PBEsol gives RbAsS2 (Cc) a formation energy of -0.6 eV per atom. r2SCAN gives Rb2LiAgThO4 (Cm) a lowest optical phonon at the zone centre (negative if imaginary) of 58.72 cm⁻¹. vdW-DF2 gives Li2IrGa (F-43m) a theoretical band gap of 0.0 eV. r2SCAN+rVV10 gives ordered Ta0.5Nb0.5N (Amm2) a formation energy of -1.3 eV per atom. SevenNet-l3i5+D3(BJ) (machine-learned potential) predicts that Cs2OsO2Br4 (C2/m) has a shear modulus (Hill average) of 4.13 GPa, a Young's modulus (Hill average) of 11.18 GPa, a Poisson's ratio (Hill average) of 0.355, a longitudinal speed of sound in a polycrystal of 1.964 km/s, a transverse speed of sound in a polycrystal of 0.932 km/s and an elastic Debye temperature of 98.97 K. r2SCAN+D4 predicts that Ba4P2FBr (P2/m) has a volume of 34 Å³ per atom. PBEsol gives PdSe2 (Pa-3) (at 16 GPa) a shear modulus (Hill average) of 30.64 GPa, a Young's modulus (Hill average) of 86.92 GPa, a Poisson's ratio (Hill average) of 0.419, a longitudinal speed of sound in a polycrystal of 5.069 km/s, a transverse speed of sound in a polycrystal of 1.897 km/s and an elastic Debye temperature of 248.4 K. rVV10 predicts that Ge2S3 (R-3) (-2% uniaxial strain along [0001]) (remark: without LO-TO splitting) has a highest zone-center phonon of 274 cm⁻¹. PBEsol predicts that MoAlB4 (P6/mmm) has a lowest optical phonon at the zone centre (negative if imaginary) of 143.5 cm⁻¹. vdW-DF2 gives BaSrV2O7 (C2) a volume of 18 Å³ per atom. LDA predicts that CuInS2 (P3m1) has a formation energy of -0.5 eV per atom. Experimentally, CuInS2 (I-42d) has a formation enthalpy of -221.7 kJ/mol. r2SCAN predicts that Ta2WN3 (R32) has a density of states within about 0.4 eV of the Fermi level of 0.340 states/eV per atom, a shear modulus (Hill average) of 215.3 GPa, a Young's modulus (Hill average) of 541.6 GPa, a highest zone-centre vibration of the computed cell of 579.9 cm⁻¹, an energy of mixing from WN and TaN in the P-6m2 structure of -12.62 meV/atom and a Poisson's ratio (Hill average) of 0.258.